Q: What does GLLB-SC give for Cs₂CdSn₃Se₈ (space group P2₁2₁2₁) (r2SCAN+rVV10 optimized structure)?
A: The theoretical band gap is 2.4 eV.
In the lab, it shows a band gap of 2.16 eV (orthorhombic).

Task: estimate the r²SCANh result for RuGa₂ (space group Fddd).
Answer: theoretical band gap 0.7 eV
Experiment gives it an optical gap of 0.85 eV (300 K, direct).

Q: What does r²SCAN0 give for orthorhombic SrPbO3 (space group Pnma)?
A: The theoretical band gap is 2.3 eV.
In experiments on it, the band gap is 1.76 eV (optical).

Q: What does B3LYP give for alpha-LiIO₃?
A: The theoretical band gap is 5.7 eV.
In experiments on LiIO3 (P63), the band gap is 4.37 eV (room-temperature experimental gap).

Q: What does rVV10 give for Be3Mn4Si3O12S (space group P-43n)?
A: The theoretical band gap is 2.3 eV.

Q: What does B3LYP give for Cs2Sb (space group Pnma) (on the r2SCAN+rVV10 structure)?
A: The theoretical band gap is 1.3 eV.

Q: What does HSE06 give for NaAlGe (space group P4/nmm)?
A: The theoretical band gap is 0.0 eV.

Task: estimate the r²SCAN0 result for (NH4)6Sb4(SO4)3F12 (space group P3).
Answer: theoretical band gap 6.6 eV

Task: estimate the HSEsol result for hexagonal YMnO₃ (space group P6₃cm).
Answer: theoretical band gap 2.6 eV
When it is measured, the optical gap is 1.28 eV (hexagonal, single crystal, 298 K, absorption edge).

Task: estimate the HSE06 result for B4 ZnO.
Answer: theoretical band gap 2.5 eV
Measurements on it find a band gap of 3.3 eV (adamantine, 300 K).

Q: What does PBE0 give for zinc-blende BeS?
A: The theoretical band gap is 4.8 eV.
When BeS (F-43m) is measured, the band gap is 5.5 eV.

Q: What does mBJ give for trigonal SbI₃ (r2SCAN+rVV10 optimized structure)?
A: The theoretical band gap is 2.4 eV.
Measurements on it find a band gap of 2.1 eV (single crystal, 295 K, optical absorption).

Task: estimate the DD-RSH-CAM with spin-orbit coupling result for Ga₂Sn₂S₅ (space group Pna2₁) (single point on the r2SCAN geometry).
Answer: theoretical band gap 2.5 eV
Experimentally, Ga2Sn2S5 (orthorhombic) has a band gap of 2.14 eV.

Task: estimate the r²SCAN0 result for PbVO2(SeO3)F (space group Pbca) (on the r2SCAN structure).
Answer: theoretical band gap 5.0 eV
Measurements on PbVO2(SeO3)F (orthorhombic) find a band gap of 2.69 eV.

Task: estimate the HSE06 with spin-orbit coupling result for ThOTe (space group P4/nmm) (single point on the r2SCAN geometry) (remark: it relaxed far from the starting structure).
Answer: theoretical band gap 1.1 eV
In the lab, ThOTe (P4/nmm) shows an optical gap of 1.45 eV (at an unstated temperature, by optical absorption, on a single crystal).

Q: What does r²SCAN0 give for rock-salt MnO?
A: The theoretical band gap is 4.3 eV.
As measured, MnO (Fm-3m) has a band gap of 4.1 eV (powder, O K-edge x-ray emission and absorption).

Task: estimate the G0W0 from r²SCAN result for P-phase NaNbO₃ (single point on the r2SCAN geometry).
Answer: theoretical band gap 4.2 eV
Measurements on it find a band gap of 3.4 eV (approximate typical value).

Q: What does HSE06+D3 give for Ca2Ge (space group Pnma)?
A: The theoretical band gap is 0.6 eV.

Q: What does vdW-DF3-opt2 give for AlI₃ (space group P2₁/c)?
A: The theoretical band gap is 2.9 eV.

Q: What does HSEsol give for CsCuS6 (space group P-1)?
A: The theoretical band gap is 2.0 eV.
When it is measured, the band gap is 2.2 eV.

Task: estimate the HSEsol result for Ba₆Al₄(B₆O₁₃)(B₆O₁₄)(BO₃)₂ (space group P1̄).
Answer: theoretical band gap 6.3 eV

Q: What does G0W0 from HSE06 with spin-orbit coupling give for FeOCl (space group Pmmn) (on the r2SCAN+U+rVV10 structure)?
A: The theoretical band gap is 4.0 eV.
In experiments on it, the band gap is 1.9 eV.

Q: What does r²SCANh give for MnWO4 (space group P2/c)?
A: The theoretical band gap is 3.0 eV.

Q: What does PBE0 give for body-centered cubic Ag₃PO₄?
A: The theoretical band gap is 2.5 eV.